Simulation summary

rock-salt LaSe in Fm-3m by SevenNet-l3i5 (machine-learned potential) -> E_form -2.00 eV per atom; vs experiment: formation enthalpy -398.5 kJ/mol (298.15 K, derived from measured atomisation enthalpy, Knudsen effusion mass spectrometry)
ZrTaSi in #46 by MACE-MPA-0 (machine-learned potential) -> E_form -0.63 eV per atom
GaInN2 in #122 by DFT (LDA) -> E_form -0.49 eV per atom
TiAgIn2 in #156 by optB88-vdW -> E_form 0.11 eV per atom
CsKH2F4 in #97 by PET-MAD-S 1.6 (machine-learned potential) -> E_form -2.40 eV per atom
Pt2CuAl in #123 by DFT-PBEsol -> E_form -0.72 eV per atom
KYO2 in R-3m by WC -> E_form -2.98 eV per atom
A15 Mo3Si in #223 by DFT (LDA) -> E_form -0.37 eV per atom; vs experiment: formation enthalpy -125.2 kJ/mol, or -0.3244 eV/atom (298 K, combustion calorimetry)
Al2InN3 in #164 by SCAN (remark: doubtful: it includes the strain energy of another functional's geometry) -> E_form -0.79 eV per atom
InAl3N2As2 in P-4m2 by DFT-r2SCAN -> E_form -0.67 eV per atom
rutile SnO2 in #136, started as Pnnm by rSCAN (remark: doubtful: it includes the strain energy of another functional's geometry) -> E_form -1.97 eV per atom; vs experiment: formation enthalpy -580.7 kJ/mol (tetragonal, 298 K)
WGeSi in I4mm by DFT-r2SCAN -> E_form -0.06 eV per atom